- trigonal Ba₂Rh (space group P3̄m1): GGA-PBEsol E_f -0.12 eV per atom
- cubic Ag₇Ni (space group Fm3̄m): r²SCAN electrical resistivity at 300 K 3.1 uOhm cm
- orthorhombic CuAlO₂ (copper aluminum oxide) (space group Pna2₁): r²SCAN calculated E_gap 0.79 eV
- monoclinic CrSe₄V (space group P2/m): HSE magnetization M 0.57 μB per atom
- rhombohedral Sr₃V₂O₈ (strontium orthovanadate) (space group R3̄m), +3% biaxial strain in (101̄0), no Poisson relaxation: HSE calculated minimum direct band gap 5.388 eV [experiment: unstrained Sr3V2O8 (R-3m): band gap = 3.45 eV (powder, 295 K, UV-visible diffuse reflectance)]
- monoclinic ordered BaPdTe₀.₅Se₀.₅ (space group C2/m): PBE0 calculated E_gap 1.19 eV
- cubic Mn₄RuTa (space group F4̄3m): GGA-PBEsol calculated E_gap 0.00 eV
- BiMoN3 (space group Pmc21), on the lattice of YMoN3: HSE average nearest-neighbor distance 1.899 Å, mean distance d_avg of the 8 nearest atoms from the Bi site 2.565 Å